Calculated properties

Ti2TcRh (space group #225) by DFT (PBEsol) => E_form -0.7 eV atom⁻¹
Y3Pd2Pt4In3 (space group I4/mmm) by r2SCAN meta-GGA => calculated E_gap 0.0 eV
HfZr3OCl4 (space group #160) by r²SCAN+rVV10 => hyperbolic bandwidth 0.00 eV, C*ab 3, L* value 65, red–green coordinate a* 2, CIELAB b* -1, solar absorptivity of a planar surface 66 %
ThMg2C2 (space group #164) by HSE06+D3 => optical permittivity ε_opt 11.86, frequency of the lowest-lying optic mode at the zone centre 154 1/cm, ω_max(Γ) with LO–TO splitting 579 1/cm
LiCoP (space group #129) by DFT (PBE) => total magnetic moment per atom 0.1 Bohr magnetons per atom
NbNBr2 (space group P21/m) by DD-r²SCANH with spin-orbit coupling => calculated E_gap 2.9 eV
LiTaPd2 (space group #139) by DFT (PBEsol) => average volume per atom 14 Å3/atom
KRhTe2 (space group #164) by r²SCAN+rVV10 => average volume per atom 28 Å3/atom
Li3Cu2Al (space group P-3m1) by r2SCAN meta-GGA => E_form -0.1 eV atom⁻¹
potassium hydride (space group #225) by DD-RSH-CAM => calculated difference between the lowest direct and fundamental band gaps (E_dir − Eg) in DD-RSH-CAM 0.00 eV
CaTh(AsO4)2 (space group I-4m2) by r2SCAN meta-GGA => average volume per atom 14 Å3/atom
potassium metaphosphate (space group #160) by HSE06 hybrid DFT => average volume per atom 18 Å3/atom [experiment: KPO3 (Pnma): volume = 17.11 Å³/atom (diffraction)]